Calculated properties

formula	space group	expt.	theory	result
ZnSnP2	#26	ZnSnP2 (chalcopyrite, I-42d): band gap = 1.66 eV (at Γ), band gap = 1.45 eV	HSE06	computed least direct gap 1.40 eV; computed band gap with spin-orbit coupling 1.38 eV
Cs3NbSe4	Pnma	-	HSE06	computed least direct gap 2.99 eV; computed band gap with spin-orbit coupling 2.96 eV; density 4.07 g/cm³; energy above competing phases -159 meV/atom
cubic perovskite RbPaO3	-	-	HSE06	computed least direct gap 5.23 eV
HgSb2O6	#162	-	HSE06	computed least direct gap 2.93 eV; computed band gap with spin-orbit coupling 2.06 eV
LiFeSiO4	Pnma	-	HSE06	computed least direct gap 4.04 eV; density 3.71 g/cm³; energy above competing phases 25 meV/atom
TaS2Br2	#70	-	HSE06	computed least direct gap 2.51 eV
Y2S3	#167	Y2S3 (monoclinic, P21/m): band gap = 2.58 eV	HSE06	computed least direct gap 3.70 eV
Cs11InNb4Te4S12	#1	-	HSE06	computed least direct gap 2.38 eV
MgAl3As3Te	#156	-	HSE06	computed least direct gap 1.61 eV; computed band gap with spin-orbit coupling 0.89 eV
Ca2AlNbO6	P21/c	-	HSE06	computed least direct gap 5.25 eV; computed band gap with spin-orbit coupling 5.17 eV; density 4.46 g/cm³; energy above competing phases -12 meV/atom
Ba2WO5	#62	band gap = 3.9 eV (powder, UV-vis diffuse reflectance)	HSE06	computed least direct gap 4.33 eV
HgZn4S5	#82	-	HSE06	computed least direct gap 2.58 eV; computed band gap with spin-orbit coupling 2.55 eV